Task: estimate the r2SCAN+rVV10 result for Ni3CoFe2 in Cmmm, orthorhombic.
Answer: volume 11 Å³/atom

Q: What does r2SCAN give for MoNbO5 in P4/nmm, tetragonal?
A: The volume is 14 Å³/atom.

Task: estimate the PBEsol result for InBa2Te4 in P2_1/m, monoclinic.
Answer: volume 37 Å³/atom

Task: estimate the r2SCAN-L result for PbBa2Br3I3 in P-62m, hexagonal.
Answer: volume 36 Å³/atom

Q: What does PBEsol give for GaCo5B2 in Immm, orthorhombic?
A: The volume is 10 Å³/atom.

Experiment gives Cu2USi2 (I4/mmm) a volume of 15.75 Å³/atom (diffraction).
Q: What does PET-OMat-S (machine-learned potential) give for Cu2USi2 in P4/nmm, tetragonal?
A: The volume is 16 Å³/atom.

Task: estimate the PET-OMat-S (machine-learned potential) result for ZnRh2Mg2 in P4/mbm, tetragonal.
Answer: volume 17 Å³/atom

Task: estimate the HSE06 result for Al2SeSTe in Cc, monoclinic.
Answer: volume 27 Å³/atom

Q: What does PET-OMat-S (machine-learned potential) give for PdLaSi in P6_3/mmc, hexagonal?
A: The volume is 23 Å³/atom.

Task: estimate the r2SCAN result for GaAl2Zn3Au6Sr3 in F222, orthorhombic.
Answer: volume 21 Å³/atom

Q: What does r2SCAN give for CdZnAg4Ge2Se6Te2 in Pm, monoclinic?
A: The volume is 27 Å³/atom.

Measurements on Mn (I-43m) find a volume of 12.20 Å³/atom (diffraction).
Task: estimate the PBEsol result for Mn in P6_3/mmc, hexagonal.
Answer: volume 10 Å³/atom

Q: What does r2SCAN+SOC give for Pt4Ta in I4/m, tetragonal?
A: The volume is 16 Å³/atom.

Task: estimate the PBEsol result for InPt2Ba2 in C2/c, monoclinic.
Answer: volume 26 Å³/atom

Q: What does PBEsol give for PtSrBaSi in R3m, rhombohedral?
A: The volume is 34 Å³/atom.

Task: estimate the MACE-MPA-0 (machine-learned potential) result for VGa2 in Fddd.
Answer: volume 17 Å³/atom

Task: estimate the r2SCANh result for In2AuAgO4 in P2/m, monoclinic.
Answer: volume 15 Å³/atom

In the lab, PbTe (Fm-3m) shows a volume of 33.61 Å³/atom (298 K, diffraction).
Q: What does GFN1-xTB (tight binding) give for PbTe in Cmcm, orthorhombic?
A: The volume is 30 Å³/atom.

Q: What does HSE06 give for Li2KCs3Sb2 in Pm, monoclinic?
A: The volume is 42 Å³/atom.

Task: estimate the OFR2 result for Zn2HgMgSe3S in Cm, monoclinic.
Answer: volume 24 Å³/atom

As measured, InAgP2Se6 (P-31c) has a volume of 24.26 Å³/atom (diffraction).
Q: What does HSE06+D3 give for InAgP2Se6 in P-31c, trigonal?
A: The volume is 25 Å³/atom.

Q: What does PET-MAD-S 1.6 (machine-learned potential) give for L12 NbRu3 in Pm-3m?
A: The volume is 15 Å³/atom.

Q: What does HSE06 give for Rb2TeBr3ClI2 in Cm, monoclinic?
A: The volume is 40 Å³/atom.

Q: What does MACE-MPA-0 (machine-learned potential) give for TiNi4Al5 in P4/mmm?
A: The volume is 13 Å³/atom.

When ZnIn2Se4 (I-4) is measured, the volume is 26.60 Å³/atom (diffraction).
Q: What does r2SCAN give for ZnIn2Se4 in P-42m?
A: The volume is 27 Å³/atom.

Task: estimate the PBEsol result for Au2TaNb2 in Fmmm, orthorhombic.
Answer: volume 17 Å³/atom

Q: What does PBEsol+U give for LaCrCl3F3 in Fmm2?
A: The volume is 24 Å³/atom.

Task: estimate the PBEsol result for GaFeV in I4mm, tetragonal.
Answer: volume 12 Å³/atom

Q: What does r2SCAN+D3(BJ)-ATM give for SnPd2Ca in P6_3/mmc, hexagonal?
A: The volume is 20 Å³/atom.

Task: estimate the r2SCAN result for Fe2SrO6 in P-31m, trigonal (remark: not the ground state).
Answer: volume 12 Å³/atom

Q: What does HSE06 give for InAl4P3As2 in Imm2?
A: The volume is 22 Å³/atom.

Q: What does PBEsol give for CdCaBaPAs in Cmc2_1, orthorhombic?
A: The volume is 27 Å³/atom.